Calculations on FeB-type hafnium monosilicide (-3% biaxial strain in the (001) plane) with PET-MAD-S 1.6 (machine-learned potential) yield a volume of 16 Å³/atom. Measurements on unstrained HfSi (Pnma) find a volume of 16.97 Å³/atom (diffraction).
Calculations on rutile VO2 (space group P42/mnm) with DFT (PBE) yield a volume of 10 Å³/atom. Measurements on it find a volume of 9.77 Å³/atom (diffraction).